Computed values

We ran GGA-PBEsol on LuScO2Br2 (P4mm) and found that its harmonic mean of the directional hole effective masses is 0.879 m_e.
We ran HSE on a freestanding sheet of YTeI (lattice fixed to that of BiTeI) (remark: doubtful) and found that its ionisation energy is 6.8 eV.
When ordered Zr0.5Hf0.5S2 (#59) is calculated with LDA, the frequency of the lowest Γ-point optical mode (negative values denote imaginary frequencies) is -67.89 cm^-1.
When GeSi2N4 (#160) is calculated with r²SCAN (remark: doubtful: it includes the strain energy of another functional's geometry), the E_f is -0.7 eV atom⁻¹.
When K4BiPO5 (#38) is calculated with PBEsol+D3 (remark: without LO-TO splitting), the highest-frequency Γ mode without LO–TO splitting is 999 cm^-1.
When Pr2NiGa7 (#99) is calculated with GGA-PBE, the E_f is -0.5 eV atom⁻¹.
We ran PBE+D3(BJ) on NaZnO4 (P2/m) (remark: doubtful: the average over energy may be far from the value at the Fermi level itself, and can even change the other way) and found that its density of electronic states g(E) within roughly 0.2 eV on either side of the Fermi level is 0.750 states/eV per atom.
In experiments on In0.5Ga0.5P (phase not stated), the band gap is 1.83 eV (p-type). When ordered In0.5Ga0.5P (#156) is calculated with HSE, the computed energy band gap is 1.3 eV.
We ran r²SCAN on Pb3Si5 (Pmm2) (+2% biaxial strain in the (001) plane) and found that its volume is 27 Å^3/atom.
When Ba6ZrSnO2 (P4/mmm) is calculated with SevenNet-0 (machine-learned potential), the volume is 35 Å^3/atom.
Experiment gives unstrained TiO2 (P42/mnm) a volume of 10.41 Å³/atom (diffraction). We ran Buckingham (force field) on rutile titania (+1.2% (001) biaxial strain) and found that its volume is 10 Å^3/atom.
As measured, unstrained NaFeO2 (Pna21) has a volume of 13.60 Å³/atom (diffraction). We ran r²SCAN on sodium ferrite (NaFeO2) (#12) (+1% uniaxial strain parallel to [001]) and found that its volume is 11 Å^3/atom.
We ran LDA on Co3Pd3Ni2 (#25) (remark: doubtful: it includes the strain energy of another functional's geometry) and found that its E_f is 0.1 eV atom⁻¹.
When ordered Ge0.75Si0.25O2 (#10) (+1% (100) biaxial strain) is calculated with GW (G₀W₀@PBE), the computed Eg^dir is 4.402 eV.
We ran GGA-PBEsol on mercuric sulfide (HgS) (#186) (-1% uniaxial strain parallel to [11-20]) and found that its average lateral strain is 0.351 %.
We ran GGA-PBE on Cd2InAs (P63/mmc) (at 2 GPa) and found that its density of electronic states g(E) within roughly 0.2 eV on either side of the Fermi level is 0.346 states/eV per atom.
We ran LDA on YSiGeNbS8 (#119) and found that its harmonic mean of the directional hole effective masses is 1.036 m_e, its Hill-averaged shear modulus GH is 35.67 GPa, its Young's modulus (Voigt–Reuss–Hill average) is 94.36 GPa, its c11 is 150.8 GPa and its c12 is 31.39 GPa.
When Ba2Si3Ge (C222) is calculated with GGA-PBE (remark: doubtful: it includes the strain energy of another functional's geometry), the E_f is -0.4 eV atom⁻¹.
We ran GGA-PBEsol on sodium hexafluoroantimonate(V) (NaSbF6) (#225) and found that its static dielectric constant ε0 is 4.
We ran GGA-PBEsol on FeNi2Ge (#123) (+1% (001) biaxial strain) (remark: not the ground state) and found that its density of electronic states g(E) within roughly 0.2 eV on either side of the Fermi level is 0.765 states/eV per atom, its average Fermi velocity is 2.107 10⁵ m/s, its spin polarization around the Fermi energy is -61.15 %, its highest spin magnetic moment among all atomic sites is 2.099 μB, its strain-induced change in total energy is 2.115 meV per atom and its average in-plane stress (tensile positive) is 2.931 GPa.
When CuAu-type In0.5Ga0.5As (+3% uniaxial strain parallel to [110]) is calculated with GGA-PBE, the strain-induced change in total energy is 4.028 meV per atom and the uniaxial tensile stress (negative in compression) is 1.750 GPa.
We ran GGA-PBEsol on LiAgSe (#129) (+2% (001) biaxial strain) and found that its a is 4.062 Å, its c is 6.409 Å, its crystal density is 6.085 g/cc, its avg. NN distance rNN is 2.595 Å, its shortest Ag–neighbor distance in the first coordination shell is 2.664 Å and its maximum distance from Ag to its first-shell neighbors is 2.985 Å.
When Sn2Pb3Si3 (Pm) (at 1.5 GPa) is calculated with PET-OMAD-S (machine-learned potential) (remark: doubtful: it relaxed to a cell whose proportions differ from the given one's by over 8%), the volume is 30 Å^3/atom.
When NaLi2F3 (I4/mmm) (+2% uniaxial strain along [001]) is calculated with GGA-PBE, the strain-induced change in total energy is 0.786 meV per atom and the uniaxial tensile stress (negative in compression) is 1.555 GPa.